Computed values

[PBE+D3(BJ)] InB5N6 [R32]: electron effective mass = 1.00 electron masses
[rev-vdW-DF2] BiSb3Se2Te4 [Cm], +0.75% uniaxial strain along [010] (remark: doubtful: the gap is so narrow that the bands may be crossed or inverted): calculated smallest direct gap = 0.082 eV
[DFT (PBEsol)] cobalt nickel silicide Co2NiSi6 [I4/mmm], -2% (001) biaxial strain: lattice constant a = 3.691 Å, lattice constant c = 16.39 Å, density = 5.133 g/cm³, mean distance to the nearest neighbour = 2.282 Å, shortest distance from Ni to its first shell of neighbours = 2.317 Å, longest distance from Ni to its first shell of neighbours = 2.317 Å
[DFT (PBE)] CuGaSiO4 [Cc], +3% biaxial strain in the (001) plane, other dimensions held (remark: doubtful): hole mass (harmonic mean over directions) = 2.853 m_e
[DFT (PBEsol)] Zr2TaCo3 [Cm]: density of states within about 0.4 eV of the Fermi level = 0.984 states/eV per atom, spin polarisation near the Fermi level = -12.96 %, largest spin moment on one atom = 1.067 μB
[DFT (PBEsol)] ordered Hf0.6Zr0.4C [R-3m]: lattice constant a = 3.275 Å, lattice constant c = 40.11 Å, density = 10.40 g/cm³, mean distance to the nearest neighbour = 2.313 Å, shortest distance from Hf to its first shell of neighbours = 2.305 Å, longest distance from Hf to its first shell of neighbours = 2.309 Å
[PET-OMAD-S+D3(BJ) (machine-learned potential)] hafnium chloride HfCl4 [P2/c], -1% [001] uniaxial strain: volume = 25.3 Å³ per atom; vs measured: unstrained HfCl4 (P2/c): volume 27.35 Å³/atom (diffraction)
[GLLB-SC] Si3CO8 [C2]: calculated smallest direct gap = 9.877 eV
[SCAN] cubic MgTi2O4: density of states within about 0.4 eV of the Fermi level = 0.577 states/eV per atom
[DFT (PBE)] potassium lead tin bromide K2PbSnBr6 [P4/mmm]: electron effective mass = 0.18 electron masses
[rVV10] GeSb2Se4 [R3m]: volume = 27.2 Å³ per atom
[DFT-LDA] ordered InSe0.75S0.25, 2D sheet, under an in-plane biaxial strain of +4% (remark: doubtful): ionization energy = 6.01 eV